Calculated properties

r2SCAN predicts that Ir4CuPd3 (Fmm2, orthorhombic) has a V/N of 14.2 Å^3/atom.
MACE-MPA-0 (machine-learned potential) gives Sn4Zn4Te3Se5 (Cmm2, orthorhombic) (Cmm2 atomic arrangement with 42% mixed pairs) (remark: doubtful: it includes the strain energy of another functional's geometry) a formation enthalpy of -0.39 eV atom⁻¹.
r2SCAN gives Li2MoF6 (P312) (-1.5% biaxial strain in the (0001) plane) a maximum spin magnetic moment on a single atom of 1.704 μ_B, a strain energy of -13.96 meV/atom and an average in-plane normal stress (+ tensile, − compressive) of -1.257 GPa.
r²SCAN+D4 gives SiO2 (P6322) a calculated lowest direct bandgap of 6.221 eV. Measurements on SiO2 (P42/mnm) find an optical gap of 8.75 eV (single crystal, 290 K, optical absorption threshold).
SevenNet-l3i5 (machine-learned potential) gives VS (Pnma, orthorhombic) (uniaxial strain ∥ [100]: +1.6%, transverse dimensions constant) a strain energy of 2.317 meV/atom and a longitudinal stress in uniaxial tension (+) or compression (−) of 3.365 GPa.
HSE06 predicts that Cd2Mg3S3Se2 (Imm2, orthorhombic) (+1.6% biaxial strain parallel to (010)) has a calculated lowest direct bandgap of 2.848 eV.
PBEsol+DMFT predicts that Ca2Pd3O5 (Cmmm, orthorhombic) (under an applied pressure of 15 GPa) has a largest long-lived d-shell local moment in the paramagnetic state of 0.106 μ_B, an instantaneous d-shell moment (maximum over sites) of 0.944 μ_B and a quasiparticle mass enhancement of 1.213.
WC gives Ru3PtNiAl5 (P4mm, tetragonal) ([001], [100] shear strain component = +3%) an electronic density of states near the Fermi level (within about 0.2 eV) of 0.431 states/eV per atom.
MACE-MPA-0 (machine-learned potential) gives Sc5Ag4Cd (P4/mmm) a bulk modulus B0 of 70 GPa.
PET-MAD-S 1.6 (machine-learned potential) gives ScBi3Se2Te4 (Imm2) a lowest ω_opt(Γ) (< 0 if imaginary) of -55.10 cm⁻¹.
mBEEF gives VGaS2 (R-3m, rhombohedral) (remark: doubtful: it includes the strain energy of another functional's geometry) a formation enthalpy of -0.60 eV atom⁻¹.
LDA predicts that Ti4RhCu (Cmmm) (remark: doubtful: it includes the strain energy of another functional's geometry) has a formation enthalpy of -0.36 eV atom⁻¹.
HSE06 gives spinel CdGa2O4 (Fd-3m) (at 4 GPa) a unit-cell edge length a of 8.572 Å, a mass per unit volume of 6.661 g/cm³, a mean NN distance of 2.018 Å and a mean distance d_avg of the 6 nearest atoms from the Ga site of 2.000 Å. Experimentally, CdGa2O4 (Fd-3m) at ambient pressure has a = 8.59 Å (powder, diffraction). Experimentally, CdGa2O4 (spinel, Fd-3m) at ambient pressure has a density of 6.62 g/cm³ (X-ray density).
PBEsol gives Nb4P5 (I4/m) (-0.5% biaxial strain in the (001) plane) a V/N of 16.4 Å^3/atom.
r²SCAN+D3(BJ) predicts that C6H8O4 (P1) (+1.2% biaxial strain in the (010) plane) (remark: doubtful) has a reciprocal of the direction-averaged inverse hole effective mass of 4.768 m0.
r2SCAN gives CrCu2ZnN (P4/mmm, tetragonal) (remark: doubtful) a bulk modulus B0 of 138 GPa.
vdW-DF-C09 gives Ti5S4Se6 (C2/m, monoclinic) (C2/m atomic arrangement with 23% mixed pairs) a calculated band-gap energy of 0.00 eV.
M05 gives RaP2O6 (P-31m, trigonal) a calculated lowest direct bandgap of 7.238 eV.
DD-r²SCANH gives Li3TaO4 (P-421m, tetragonal) a calculated band-gap energy of 6.92 eV. Experimentally, Li3TaO4 (alloy, Fm-3m) has a band gap of 4.65 eV.
HSE06 predicts that Y4SnAsS2 (P2/m) has an electronic density of states near the Fermi level (within about 0.2 eV) of 0.263 states/eV per atom, a Voigt–Reuss–Hill shear modulus of 48.91 GPa, a Young's modulus (Voigt–Reuss–Hill average) of 120.7 GPa, a Poisson's ratio νH in the Hill approximation of 0.234, an isotropic aggregate VP of 5.172 km/s and a polycrystalline transverse sound velocity of 3.049 km/s.
SevenNet-0 (machine-learned potential) gives LuV2O6 (C2/m, monoclinic) (remark: doubtful: it relaxed to a cell whose proportions differ from the given one's by over 8%) a lowest ω_opt(Γ) (< 0 if imaginary) of -144.2 cm⁻¹.
PET-MAD-S 1.6 (machine-learned potential) predicts that KCN5O2 (Cc, monoclinic) (under biaxial strain of -1.5% in the (001) plane, other dimensions fixed) has a strain energy of 0.744 meV/atom and an average in-plane normal stress (+ tensile, − compressive) of -0.605 GPa.
rSCAN gives CoNiSi2 (P21, monoclinic) ([010], [001] shear strain component = +1.8%) an electronic density of states near the Fermi level (within about 0.2 eV) of 0.389 states/eV per atom.
vdW-DF-C09 predicts that InAlTe2 (I4/mcm, tetragonal) has a V/N of 29.5 Å^3/atom.